When YLuPt<sub>2</sub>In<sub>4</sub> intermetallic (#38) is calculated with MACE-MPA-0 (machine-learned potential), the Voigt–Reuss–Hill shear modulus is 25.13 GPa, the E<sub>VRH</sub> is 68.79 GPa, the polycrystalline Poisson's ratio ν (Hill average) is 0.369, the longitudinal acoustic velocity (polycrystalline average) is 3.400 km s⁻¹, the polycrystalline transverse sound velocity is 1.551 km s⁻¹ and the θ<sub>D</sub> from elastic constants is 185.4 K. We ran rVV10 on the tin bromide Sn<sub>3</sub>Br<sub>8</sub> (#14) and found that its Voigt–Reuss–Hill shear modulus is 7.97 GPa, its E<sub>VRH</sub> is 21.09 GPa and its polycrystalline Poisson's ratio ν (Hill average) is 0.324. When the potassium lithium phosphide K<sub>2</sub>LiP (#63) is calculated with PET-MAD-S 1.6 (machine-learned potential), the Voigt–Reuss–Hill shear modulus is 8.39 GPa, the E<sub>VRH</sub> is 21.98 GPa, the polycrystalline Poisson's ratio ν (Hill average) is 0.310, the longitudinal acoustic velocity (polycrystalline average) is 4.234 km s⁻¹, the polycrystalline transverse sound velocity is 2.220 km s⁻¹ and the θ<sub>D</sub> from elastic constants is 242.5 K. When HfPt2S6 (P-31m) is calculated with MACE-MPA-0+D3(BJ) (machine-learned potential), the Voigt–Reuss–Hill shear modulus is 15.19 GPa, the E<sub>VRH</sub> is 40.79 GPa, the second-order elastic constant C<sub>11</sub> is 109.5 GPa, the second-order elastic constant C<sub>12</sub> is 56.96 GPa, the second-order elastic constant C<sub>13</sub> is 27.30 GPa and the second-order elastic constant C<sub>33</sub> is 34.03 GPa. When Sc2ZnAl (P4/mmm) is calculated with MACE-MPA-0 (machine-learned potential), the Voigt–Reuss–Hill shear modulus is 44.39 GPa, the E<sub>VRH</sub> is 109.6 GPa, the polycrystalline Poisson's ratio ν (Hill average) is 0.235, the longitudinal acoustic velocity (polycrystalline average) is 5.687 km s⁻¹, the polycrystalline transverse sound velocity is 3.348 km s⁻¹ and the θ<sub>D</sub> from elastic constants is 413.2 K. When CrGaF6 (P3) is calculated with MACE-MPA-0 (machine-learned potential), the Voigt–Reuss–Hill shear modulus is 46.89 GPa, the E<sub>VRH</sub> is 99.26 GPa, the maximum zone-centre vibrational frequency of the computational cell is 635.3 cm-1, the total energy with respect to the R-3-ordered phase is -1.481 meV/atom, the polycrystalline Poisson's ratio ν (Hill average) is 0.058 and the longitudinal acoustic velocity (polycrystalline average) is 5.119 km s⁻¹. When Co<sub>4</sub>CuNiAl<sub>2</sub> intermetallic (#65) is calculated with MACE-MPA-0 (machine-learned potential), the Voigt–Reuss–Hill shear modulus is 63.84 GPa, the E<sub>VRH</sub> is 169.5 GPa, the polycrystalline Poisson's ratio ν (Hill average) is 0.327, the longitudinal acoustic velocity (polycrystalline average) is 5.785 km s⁻¹, the polycrystalline transverse sound velocity is 2.931 km s⁻¹ and the θ<sub>D</sub> from elastic constants is 433.3 K. When Ag<sub>9</sub>Li intermetallic (#83) is calculated with SevenNet-0 (machine-learned potential), the Voigt–Reuss–Hill shear modulus is 16.44 GPa, the E<sub>VRH</sub> is 46.15 GPa, the second-order elastic constant C<sub>11</sub> is 98.37 GPa, the second-order elastic constant C<sub>12</sub> is 68.47 GPa, the second-order elastic constant C<sub>13</sub> is 73.51 GPa and the second-order elastic constant C<sub>33</sub> is 92.02 GPa. When Al<sub>7</sub>As<sub>3</sub>Bi<sub>4</sub> (#160) is calculated with SevenNet-l3i5 (machine-learned potential), the Voigt–Reuss–Hill shear modulus is 15.84 GPa, the E<sub>VRH</sub> is 42.58 GPa, the second-order elastic constant C<sub>11</sub> is 62.39 GPa, the second-order elastic constant C<sub>12</sub> is 31.82 GPa, the second-order elastic constant C<sub>13</sub> is 35.12 GPa and the second-order elastic constant C<sub>33</sub> is 87.04 GPa. We ran PET-OMat-S (machine-learned potential) on the manganese iron gallium germanide Mn<sub>4</sub>Fe<sub>2</sub>GaGe (#47) (remark: doubtful: it relaxed to a cell whose proportions differ from the given one's by over 8%) and found that its Voigt–Reuss–Hill shear modulus is 60.75 GPa, its E<sub>VRH</sub> is 160.1 GPa, its polycrystalline Poisson's ratio ν (Hill average) is 0.317, its longitudinal acoustic velocity (polycrystalline average) is 5.284 km s⁻¹, its polycrystalline transverse sound velocity is 2.733 km s⁻¹ and its θ<sub>D</sub> from elastic constants is 396.9 K. When KBaBi intermetallic (#216) is calculated with LDA, the Voigt–Reuss–Hill shear modulus is 9.14 GPa, the E<sub>VRH</sub> is 23.96 GPa, the second-order elastic constant C<sub>11</sub> is 35.48 GPa, the second-order elastic constant C<sub>12</sub> is 13.81 GPa and the second-order elastic constant C<sub>44</sub> is 8.16 GPa. When CoNiCu (P4/nmm) is calculated with MACE-MPA-0 (machine-learned potential), the Voigt–Reuss–Hill shear modulus is 89.37 GPa, the E<sub>VRH</sub> is 231.4 GPa, the second-order elastic constant C<sub>11</sub> is 315.4 GPa, the second-order elastic constant C<sub>12</sub> is 79.99 GPa, the second-order elastic constant C<sub>13</sub> is 152.4 GPa and the second-order elastic constant C<sub>33</sub> is 296.5 GPa. We ran rVV10 on trigonal ordered MoS0.5Se0.5Te (P3m1) and found that its Voigt–Reuss–Hill shear modulus is 29.35 GPa, its E<sub>VRH</sub> is 72.71 GPa, its second-order elastic constant C<sub>11</sub> is 141.8 GPa, its second-order elastic constant C<sub>12</sub> is 34.87 GPa, its second-order elastic constant C<sub>13</sub> is 14.78 GPa and its second-order elastic constant C<sub>33</sub> is 55.16 GPa. When Cu2InO4 (I41/a) is calculated with MACE-MPA-0 (machine-learned potential), the Voigt–Reuss–Hill shear modulus is 51.61 GPa, the E<sub>VRH</sub> is 137.4 GPa, the second-order elastic constant C<sub>11</sub> is 216.1 GPa, the second-order elastic constant C<sub>12</sub> is 98.74 GPa, the second-order elastic constant C<sub>13</sub> is 86.35 GPa and the second-order elastic constant C<sub>33</sub> is 250.5 GPa. We ran PET-OMat-S (machine-learned potential) on BaSrMg<sub>5</sub>Cu<sub>5</sub> intermetallic (#47) and found that its Voigt–Reuss–Hill shear modulus is 21.03 GPa, its E<sub>VRH</sub> is 54.16 GPa, its polycrystalline Poisson's ratio ν (Hill average) is 0.288, its longitudinal acoustic velocity (polycrystalline average) is 4.078 km s⁻¹, its polycrystalline transverse sound velocity is 2.227 km s⁻¹ and its θ<sub>D</sub> from elastic constants is 265.2 K. We ran PET-OMAD-S (machine-learned potential) on the strontium copper germanide SrCuGe (#194) and found that its Voigt–Reuss–Hill shear modulus is 25.13 GPa, its E<sub>VRH</sub> is 65.48 GPa, its second-order elastic constant C<sub>11</sub> is 106.1 GPa, its second-order elastic constant C<sub>12</sub> is 64.49 GPa, its second-order elastic constant C<sub>13</sub> is 29.03 GPa and its second-order elastic constant C<sub>33</sub> is 68.63 GPa. We ran SevenNet-0 (machine-learned potential) on TiMn<sub>2</sub>Ga intermetallic (#225) and found that its Voigt–Reuss–Hill shear modulus is 58.16 GPa, its E<sub>VRH</sub> is 156.5 GPa, its second-order elastic constant C<sub>11</sub> is 239.2 GPa, its second-order elastic constant C<sub>12</sub> is 133.8 GPa, its second-order elastic constant C<sub>44</sub> is 62.09 GPa and its polycrystalline Poisson's ratio ν (Hill average) is 0.346. When Pt<sub>3</sub>AgNi<sub>4</sub> intermetallic (#10) is calculated with PET-OMat-S (machine-learned potential), the Voigt–Reuss–Hill shear modulus is 73.67 GPa, the E<sub>VRH</sub> is 196.2 GPa, the polycrystalline Poisson's ratio ν (Hill average) is 0.332, the longitudinal acoustic velocity (polycrystalline average) is 4.543 km s⁻¹, the polycrystalline transverse sound velocity is 2.281 km s⁻¹ and the θ<sub>D</sub> from elastic constants is 319.1 K. When WFe<sub>2</sub>Ni<sub>5</sub> intermetallic (#139) is calculated with PET-OMat-S (machine-learned potential), the Voigt–Reuss–Hill shear modulus is 88.04 GPa, the E<sub>VRH</sub> is 229.8 GPa, the second-order elastic constant C<sub>11</sub> is 330.5 GPa, the second-order elastic constant C<sub>12</sub> is 93.14 GPa, the second-order elastic constant C<sub>13</sub> is 157.3 GPa and the second-order elastic constant C<sub>33</sub> is 297.6 GPa. When CsRb<sub>3</sub>Mg<sub>2</sub>Sn<sub>2</sub> intermetallic (#6) is calculated with PET-OMAD-S (machine-learned potential), the Voigt–Reuss–Hill shear modulus is 7.00 GPa, the E<sub>VRH</sub> is 17.64 GPa, the polycrystalline Poisson's ratio ν (Hill average) is 0.259, the longitudinal acoustic velocity (polycrystalline average) is 2.556 km s⁻¹, the polycrystalline transverse sound velocity is 1.457 km s⁻¹ and the θ<sub>D</sub> from elastic constants is 138.2 K. When MnRhCoAl (P-42m) is calculated with MACE-MPA-0 (machine-learned potential), the Voigt–Reuss–Hill shear modulus is 88.49 GPa, the E<sub>VRH</sub> is 229.0 GPa, the maximum zone-centre vibrational frequency of the computational cell is 351.2 cm-1, the total energy with respect to the F-43m-ordered phase is 22.56 meV/atom, the polycrystalline Poisson's ratio ν (Hill average) is 0.294 and the longitudinal acoustic velocity (polycrystalline average) is 6.229 km s⁻¹. When Sr<sub>2</sub>Ca<sub>3</sub>Ir<sub>2</sub> intermetallic (#12) is calculated with PET-OMat-S (machine-learned potential), the Voigt–Reuss–Hill shear modulus is 17.79 GPa, the E<sub>VRH</sub> is 45.17 GPa, the polycrystalline Poisson's ratio ν (Hill average) is 0.269, the longitudinal acoustic velocity (polycrystalline average) is 3.222 km s⁻¹, the polycrystalline transverse sound velocity is 1.810 km s⁻¹ and the θ<sub>D</sub> from elastic constants is 193.6 K. We ran SevenNet-l3i5 (machine-learned potential) on ZrTaNi2Ge4 (P4mm) and found that its Voigt–Reuss–Hill shear modulus is 58.14 GPa, its E<sub>VRH</sub> is 153.9 GPa, its second-order elastic constant C<sub>11</sub> is 208.0 GPa, its second-order elastic constant C<sub>12</sub> is 118.7 GPa, its second-order elastic constant C<sub>13</sub> is 110.2 GPa and its second-order elastic constant C<sub>33</sub> is 214.3 GPa. In experiments on SrO (Fm-3m), the shear modulus is 58.7 GPa, the Young's modulus is 146.9 GPa (240 K, Hill average of single-crystal elastic constants) and the Poisson's ratio is 0.235 (isotropic average of measured elastic constants). In experiments on SrO (rock salt, Fm-3m), the longitudinal speed of sound is 5.674 km/s (single crystal, 300 K, Hill average from single-crystal constants, ultrasonic pulse) and the transverse speed of sound is 3.423 km/s (single crystal, 298 K, Hill average from single-crystal constants, ultrasonic pulse). We ran rigid-ion Morse (force field) on zinc-blende strontium monoxide (#216) and found that its Voigt–Reuss–Hill shear modulus is 5.30 GPa, its E<sub>VRH</sub> is 15.35 GPa, its energy difference ΔE vs. the rock salt (B1) structure is 288.6 meV/atom, its polycrystalline Poisson's ratio ν (Hill average) is 0.447, its longitudinal acoustic velocity (polycrystalline average) is 3.863 km s⁻¹ and its polycrystalline transverse sound velocity is 1.196 km s⁻¹.